Simulation summary

crystal; symmetry; case; method; remark; volume [Å³ per atom]; experiment
GaAlB2N4; Amm2; +2% uniaxial strain along [100]; GGA-PBEsol; -; 8; -
LiO3Cl; P21/m; -; PBEsol+D3; doubtful: it relaxed to a cell whose proportions differ from the given one's by over 8%; 12; -
rhombohedral barium titanate; R3m; -; PET-MAD-S 1.6+D3(BJ) (machine-learned potential); -; 13; volume = 12.85 Å³/atom (diffraction)
Cd3ZnO4; C2/m; -; MACE-MPA-0 (machine-learned potential); -; 13; -
nickel germanide; Pm-3m; -; GGA-PBEsol; -; 13; NiGe (Pnma): volume = 13.40 Å³/atom (diffraction)
ZrTi2PdSi4; Pm; -; PET-OMat-S (machine-learned potential); -; 16; -
C40 chromium disilicide; P6222; at a pressure of 1.5 GPa; rSCAN; -; 12; CrSi2 (P6422) at ambient pressure: volume = 12.02 Å³/atom (diffraction)
ZrSi2O6; C222; at a pressure of 3 GPa; GGA-PBE; -; 17; -
alpha-quartz germanium dioxide; -; uniaxial strain ∥ [11-20]: -0.75%; MACE-MPA-0 (machine-learned potential); -; 14; unstrained GeO2 (P3121): volume = 13.54 Å³/atom (298 K, diffraction)
Nb2CSi; R-3m; at a pressure of 5 GPa; GGA-PBE; -; 14; -
WZrS4; I-4; -; GFN1-xTB (tight binding); doubtful: it relaxed to a cell whose proportions differ from the given one's by over 8%; 25; -
zinc silicon nitride; R3m; -; PET-OMat-S (machine-learned potential); -; 11; -
RbSbF6; R-3; -; r2SCAN meta-GGA; -; 16; -
RuSi2; Fm-3m; -; RPBE; -; 16; -
HfCrNbN3; Imm2; at a pressure of 16 GPa; GGA-PBEsol; -; 10; -
HfZr3Si4; Pm; -; rev-vdW-DF2; -; 17; -
Al2Se2ClBr; Pmm2; -2.4% equibiaxial strain in (001); PBEsol+D3(BJ); -; 21; -
TaSi3C4; P3m1; -; PET-MAD-S 1.6 (machine-learned potential); -; 11; -
Al3Ga3WO12; R3; at a pressure of 9 GPa; GGA-PBE; -; 9; -
GeSi2O6; C222; +2.4% biaxial strain in the (001) plane; CHGNet 0.3.0 (machine-learned potential); -; 15; -
Sc3In2N5; R-3m; +0.8% equibiaxial strain in (0001); CHGNet 0.3.0 (machine-learned potential); -; 12; -
HfSSe; P3m1; +0.5% equibiaxial strain in (0001); DFT-LDA; -; 22; -
Zn3CdS2SeTe; Cm; +1% biaxial strain in the (001) plane; PET-OMAD-S (machine-learned potential); -; 24; -
AlB5N6; P-62m; uniaxial strain ∥ [1-100]: -1.5%; PBE+D3(BJ); -; 9; -
DyLaNi2C4; Amm2; +1.2% equibiaxial strain in (001); GGA-PBEsol; -; 13; -
BaFeCoAs2; I-4m2; -1% equibiaxial strain in (001); GGA-PBE; -; 20; -
CdMg3O4; Pm; -; PET-OMat-S (machine-learned potential); -; 13; -
IrNi3Si4; Pm; +1% biaxial strain in the (100) plane; GGA-PBE; -; 13; -
GeCSi6; Cm; -2.4% equibiaxial strain in (100); GGA-PBEsol; -; 17; -
Sr4RhMnO8; P4/mmm; -; PBE+U; -; 14; -
NbWSe4; P-6m2; +3.6% equibiaxial strain in (0001); GFN1-xTB (tight binding); -; 19; -
TiSn3S3Se5; P3m1; -; PBE+D3(BJ); -; 23; -